When Mo7CrN8 (P3m1, no. 156) is calculated with DFT-r2SCAN, the density of states within about 0.4 eV of the Fermi energy is 0.390 states/eV per atom.
When the (010) surface of Rb2Li2PbO4 (C2/m) (3.4 Å film) is calculated with MACE-MPA-0 (machine-learned potential), the surface energy per unit area is 0.6 J m-2.
When SrIn8 (I4/mmm, no. 139) is calculated with DFT-r2SCAN, the density of states within about 0.2 eV of the Fermi energy is 0.420 states/eV per atom.
We ran BEEF-vdW on Ga(Y) (q = 0) in Y2PtCu4Ga3 (P-4m2, no. 115) (30 atoms per supercell) and found that its density of states within about 0.4 eV of the Fermi energy is 0.489 states/eV per atom.
We ran DFT-HSE06 on Y2ScAlO6(010) surface (P2_1/c, no. 14) (5.5-Å-thick slab) and found that its E_vac − E_VBM is 6.7 eV.
We ran GFN1-xTB (tight binding) on Hg(B) in wurtzite boron monophosphide (1 out of 36) and found that its calculated widest gap in the density of states around EF is 2.066 eV and its calculated electronic gap between occupied and empty levels is 0.000 eV. In experiments on undoped BP (F-43m), the band gap is 2.0 eV (300 K).
When gallium orthotantalate(010) surface (Pna2_1, no. 33) (9.3-Å-thick slab) is calculated with DFT-HSE06, the E_vac − E_VBM is 9.1 eV.
When Mg2BiN(11-20) surface (R-3m, no. 166) (6.6-Å-thick slab) is calculated with DFT-HSE06 (remark: doubtful: it includes the strain energy of another functional's geometry), the surface energy per unit area is 1.2 J m-2.